DFT results

Pb6SeTe5 in C2/m was studied in GFN1-xTB (tight binding) (remark: without LO-TO splitting), where its top optical phonon equals 175 cm⁻¹. SiGe5P8 in Pm was studied in DFT-PBEsol, where its mean distance from the P site to its 3 nearest neighbours equals 2.341 Å. Within DFT-PBE, an atomically thin sheet of InS (remark: without LO-TO splitting) is found to have a top optical phonon of 279 cm⁻¹. Within DFT-PBEsol, NbSi2C3 in I-4m2 (under uniaxial strain of -2% in the [001] direction) is found to have a volume of 11.5 Å³ per atom. Within DFT-PBEsol, ordered Cd0.4Zn0.6S in R3m is found to have an energy of formation of -0.71 eV per atom. Within DFT-PBEsol, an atomically thin sheet of SnZrS4 (uniaxial strain of +2% in the sheet plane, transverse to the shortest primitive vector) is found to have an ionization potential of 6.41 eV. In the lab, LaC2 (I4/mmm) at ambient pressure shows a volume of 16.95 Å³/atom (diffraction). Within DFT-PBE, tetragonal LaC2 in I4/mmm (at a pressure of 6 GPa) is found to have a volume of 16.1 Å³ per atom. Lu6AuCd in Pm-3 (at 6 GPa) was studied in DFT-PBEsol, where its volume equals 22.2 Å³ per atom. Experimentally, KI (Fm-3m) has a volume of 43.78 Å³/atom (diffraction). Within RPBE, KI in Fm-3m is found to have a volume of 50.3 Å³ per atom. GaN in Fmm2 (at 1.5 GPa) was studied in rVV10, where its enthalpy relative to the P63/mmc structure equals -47.28 meV/atom. As measured, unstrained Ti2N (P42/mnm) has a density of 4.913 g/cm³ (X-ray density). As measured, unstrained Ti2N (δ', I41/amd) has a = 4.14, c = 8.805 Å (298 K, nominal composition, outside single-phase range). Within DFT-PBEsol, delta′-Ti2N in I41/amd (+2% biaxial strain in the (100) plane) is found to have a lattice constant c of 8.950 Å, a density of 4.776 g/cm³, a mean distance to the nearest neighbour of 2.046 Å, a shortest distance from Ti to its first shell of neighbours of 2.043 Å, a longest distance from Ti to its first shell of neighbours of 2.104 Å and a strain normal to the (100) plane of -0.929 %. Within PET-OMAD-S (machine-learned potential), Ta3Ge2Si in P-3m1 is found to have a lowest optical phonon at the zone centre (negative if imaginary) of 58.18 cm⁻¹.